Calculated properties

| crystal | space group | system | functional | remark | result | experiment |
|---|---|---|---|---|---|---|
| Li₂Mg₂Si₃Te₃Se₆ | P1 | - | HSE06 | - | calculated band gap Eg 2.24 eV | - |
| CrSnO₄F₂ | C2/m | - | r2SCAN+rVV10 | - | net magnetization 0.00 μ_B/atom | - |
| Hf-Co-Zn compound HfCo₂Zn | Fm3̄m | - | r²SCAN | - | mean atomic volume 13.6 Å³/atom | - |
| NiSc₅Nb₆O₂₄ (nickel scandium niobium oxide) | P2/c | - | r²SCAN | - | maximum local magnetic moment 1.96 μB; saturation magnetization 0.00 T; energy advantage of parallel spin alignment over the best alternative arrangement -4 meV per magnetic atom | - |
| Cu₂Zn₃Br₈ (copper zinc bromide) | P4̄ | - | r2SCAN+rVV10 | - | mean atomic volume 26.9 Å³/atom | - |
| CsCuP₂S₆ | I4/mcm | - | r²SCAN | - | mean atomic volume 28.8 Å³/atom | - |
| Mn₂Co₃Ge (manganese cobalt germanide) | Cmmm | - | r²SCAN | - | maximum local magnetic moment 3.30 μB; saturation magnetization 1.57 T; magnitude of the spin polarization at the Fermi level 34 %; energy advantage of parallel spin alignment over the best alternative arrangement 30 meV per magnetic atom | - |
| Zn(OH)F | Pnma | - | r2SCAN+rVV10 | - | formation energy per atom -1.82 eV atom⁻¹ | - |
| In3AlO6 | R3 | - | HSE06 | - | calculated direct gap Eg^dir 3.56 eV; calculated band gap with SOC 3.45 eV; density 6.77 g cm⁻³; E_hull (compound itself excluded from the hull) 67 meV/atom | - |
| Th₂SnO₅ (thorium tin oxide) | P3̄m1 | - | HSE06 | - | calculated band gap Eg 2.99 eV | - |
| AgSbSe₂ | Pnma | - | r2SCAN+D4 | - | mean atomic volume 26.6 Å³/atom | - |
| KAg(CN)₂ | P3̄1c | - | derived from HSE06, and from the study of self-trapping (r2SCAN, with the carrier's self-interaction removed) | - | calculated band gap Eg less the depth of the STH state 3.28 eV | - |
| Sc₃₅GeN₃₂ | P4mm | - | r²SCAN | - | formation energy per atom -2.06 eV atom⁻¹ | - |
| ScHf₆TaGe₁₆ (scandium hafnium tantalum germanide) | Cmm2 | - | r²SCAN | - | elastic shear modulus 74 GPa; Young's modulus E 184 GPa | - |
| Zr₂CuAs (zirconium copper arsenide) | P2₁/m | - | HSE06 | - | calculated band gap Eg 0.00 eV | - |
| SiC | P3 | - | r²SCAN | - | mean atomic volume 10.4 Å³/atom | SiC (R3m): volume 10.35 Å³/atom (diffraction) |
| Ni₁₂ZnSb₃ (nickel zinc antimonide) | P4/mmm | - | r²SCAN | - | mean atomic volume 12.2 Å³/atom | - |
| Li3Zn4AsS8 | P-4 | (102) surface | r²SCAN | may be polar | surface energy σ 0.54 J/m2 | - |
| (0001)-oriented Na₂Li₆Ti₁₂B₃₂I surface | R3̄m | - | r²SCAN | - | surface energy σ 0.14 J/m2 | - |
| Cu7Se4 | R-3m | - | r²SCAN | - | K0 30 GPa | - |
| HfZr₂CTe | Pnma | - | r²SCAN | - | elastic shear modulus 74 GPa; Young's modulus E 191 GPa | - |
| La2Zn4ThO4S5 | P-4m2 | - | r²SCAN | - | mean atomic volume 18.6 Å³/atom | - |
| NbP (niobium phosphide) | P6₃/mmc | (101̄0)-oriented surface | r²SCAN | - | surface energy σ 1.72 J/m2 | - |
| CrB-type HfPt | - | - | r²SCAN | - | density 16.63 g cm⁻³; E_hull (compound itself excluded from the hull) -139 meV/atom; cohesive energy per atom 7.24 eV atom⁻¹; DOS at EF 0.40 per eV per atom | - |
| W₃TeSe₅ | Cmc2₁ | - | r2SCAN+rVV10 | - | K0 48 GPa | - |
| BaAg₂GeS₄ | I4̄2m | - | HSE06 | - | formation energy per atom -0.91 eV atom⁻¹ | - |
| In₃Sb₄Se₃ | P3̄m1 | - | r²SCAN | - | density 5.26 g cm⁻³; E_hull (compound itself excluded from the hull) 17 meV/atom; cohesive energy per atom 2.88 eV atom⁻¹ | - |
| Ac₂Si₂S₇ | Pc | - | r²SCAN | - | net magnetization 0.00 μ_B/atom | - |
| ZnIn₂SnP₄ (zinc indium tin phosphide) | I4̄2m | (102)-oriented surface | r²SCAN | - | surface energy σ 0.78 J/m2 | - |
| Rb4SeS3 | P31m | - | r2SCAN+rVV10 | - | calculated band gap Eg 1.66 eV | - |
| Pd8Sn16H | Immm | - | r²SCAN | - | mean atomic volume 22.0 Å³/atom | - |
| beta-Li3PO4 | Pmn21 | interstitial H | the study of a defect in HSE06 (with r2SCAN's lattice and size correction) | - | HSE06 donor charge transition level below the conduction band minimum 3.07 eV; HSE06 defect acceptor level above the VBM 4.96 eV; deepest defect energy level above the VBM or below the CBM, whichever is closer (DFT-HSE06) 3.07 eV; E_f(H_i⁺, EF = E_VBM) from HSE06 referenced to H₂(g) -1.70 eV | - |